First-principles data

Task: estimate the SCAN result for a film, in (0001) orientation, of copper (Cu) (thickness ≈ 13 Å).
Answer: density of states within about 0.2 eV of the Fermi level 0.337 states/eV per atom

Q: What does r²SCAN+D3(BJ) give for a free-standing 2D crystal of indium monosulfide (InS) in P-6m2 (1L)?
A: The ionization potential is 6.70 eV.

Task: estimate the PET-OMat-S+D3(BJ) (machine-learned potential) result for neutral sulfur on the selenium site in ordered InSe0.5S0.5 in R3m (28-atom simulation cell, with respect to the elemental phases).
Answer: formation energy -0.26 eV

Task: estimate the DFT (PBEsol) result for the (100) ordered Zr0.5Ti0.5O2 surface in C2/m (film 12.1 angstroms in thickness).
Answer: surface energy 0.83 J/m²

Q: What does DFT-LDA give for Al5PAs4 in I-4?
A: The hole mass (harmonic mean over directions) is 0.252 m_e.

Q: What does PET-OMAD-S (machine-learned potential) give for Pt6TaGeSi in P-6?
A: The formation energy is -0.48 eV per atom.

Task: estimate the DFT (PBEsol) result for fcc silver (remark: doubtful).
Answer: density of states within about 0.2 eV of the Fermi level 0.263 states/eV per atom

Q: What does DFT (PBE) give for lithium incorporated on the sodium sublattice in NaBaPdH3 in P6_3/mmc (site fraction 1/6)?
A: The substitution energy is -0.24 eV.

Q: What does Stillinger-Weber (force field) give for ordered ZnSe0.25S0.25Te0.5 in P-42m?
A: The volume is 24.9 Å³ per atom.

Q: What does DFT (PBEsol) give for the (11-20) surface of PdGa2Al2Ge in R3m (8.6 Å film)?
A: The work function is 4.49 eV.

Q: What does DFT-LDA give for the (010) ordered GeSe0.5Te0.5 surface in Cm (film 10.1 angstroms in thickness)?
A: The electron affinity is 4.37 eV.

Q: What does MACE-MPA-0 (machine-learned potential) give for In2CuIrSn2 in R-3m?
A: The volume is 22.3 Å³ per atom.

Q: What does r2SCAN meta-GGA give for oxygen incorporated on the nitrogen sublattice (site 1 of 4) in Hf4Ti3N7 in R-3m (with 14.3% oxygen)?
A: The lattice constant a is 3.123 Å, the lattice constant c is 53.55 Å, the mean distance from the doped site to its 6 nearest neighbours is 2.271 Å and the change in volume per atom is 0.271 %.

Task: estimate the DFT (PBE) result for the (11-20) WSiC2 surface in P3m1 (film 4.6 angstroms in thickness).
Answer: ionization potential 4.86 eV

Task: estimate the DFT (PBE) result for the (100) NbSiAs surface in P4/nmm (film 7.0 angstroms in thickness).
Answer: density of states within about 0.2 eV of the Fermi level 0.578 states/eV per atom

Task: estimate the HSE06@PBE result for WSBr in F-43m.
Answer: calculated band gap 1.78 eV

Q: What does PBE+D3(BJ) give for a neutral nitrogen vacancy in AlBNP in R3m (28-atom simulation cell, with respect to the elemental phases)?
A: The formation energy is 4.96 eV.

Q: What does AM05 give for ordered TiTa0.5Nb0.5C2 in P2/m?
A: The density of states within about 0.4 eV of the Fermi level is 0.320 states/eV per atom.

Q: What does DFT (PBE) give for titanium incorporated on the zirconium sublattice (site 3 of 3) in ordered Hf0.5Zr0.5N in P3m1 (with 11.1% titanium)?
A: The density of states within about 0.4 eV of the Fermi level is 0.329 states/eV per atom.

Q: What does DFT (PBEsol) give for the (010) Cd3SSe2 surface in Imm2 (film 6.4 angstroms in thickness)?
A: The electron affinity is 4.14 eV.

Q: What does DFT (PBE) give for the (11-20) CoCuGa3 surface in P3m1 (film 6.2 angstroms in thickness)?
A: The density of states within about 0.2 eV of the Fermi level is 0.531 states/eV per atom.

Q: What does DFT-LDA give for the (110) BC8 germanium surface (H-passivated thin film, t = 7.3 Å)?
A: The electron affinity is 4.00 eV.

Task: estimate the r2SCAN meta-GGA result for calcium hexaboride (CaB6) in Pm-3m.
Answer: volume 10.1 Å³ per atom
In the lab, it shows a volume of 10.17 Å³/atom (diffraction).

Task: estimate the DFT (PBE) result for the (10-10) MnNiTe2 surface in P-3m1 (film 14.1 angstroms in thickness).
Answer: work function 4.71 eV